Formula  Space group  Case  Method  Computed minimum direct band gap [eV]  experiment
Tl3AsSe3  R3m  at 3 GPa  GW (G₀W₀@PBE)  0.595  Tl3AsSe3 (R3m) at ambient pressure: band gap = 1.3 eV
ordered SnS₁.₅Se₀.₅  Pm  (100)-plane biaxial strain: +1%  PBE+D3  1.117  -
B3Al2As5  C2  -  DFT (PBE)  1.620  -
Ba₂H₃NO₆  P6̄2m  -  r2SCAN meta-GGA  3.236  -
ordered K₁.₅Li₀.₅O  Pn3̄m  -  WC  1.601  -
tetragonal SiS₂  -  (001)-plane biaxial strain: +1.5%  revPBE  3.060  -
Cs₂O  R3̄m  (0001)-plane biaxial strain: -3%  HSE06@PBE  2.382  unstrained Cs2O (R-3m): smallest direct gap = 2.2 eV (powder, 4.2 K, optical absorption)
tausonite (TiSrO₃)  -  -  HSE06 hybrid DFT  3.627  smallest direct gap = 3.75 eV (cubic perovskite)
In₂ZnS₄  I4̄  -  HSE06@PBE  2.558  In2ZnS4 (P63mc): band gap = 2.46 eV (powder, diffuse reflectance)
β-K₂CO₃  C2/c  uniaxially strained by +0.5% along [010]  r2SCAN+rVV10  4.531  -
LiKH₂O₂  Pm  -  GW (G₀W₀@PBE)  5.799  -
zincblende AlP  F4̄3m  -  WC  2.965  smallest direct gap = 3.6 eV (cubic, 4.2 K, at Γ point)
HfAl₂CaO₆  Imm2  uniaxially strained by +2.4% along [100]  GLLB-SC  7.100  -
hexagonal BN  -  (0001)-plane biaxial strain: -1.2%  non-SCC DFTB+LJ (tight binding)  3.429  BN (hexagonal layered, P63/mmc): smallest direct gap = 6.36 eV (film, 300 K, photocurrent excitation spectroscopy)
NbTaLi₂O₆  Amm2  -  DFT (PBEsol)  3.366  -
GeSnO₃  Amm2  -  HSE06@PBE  3.588  -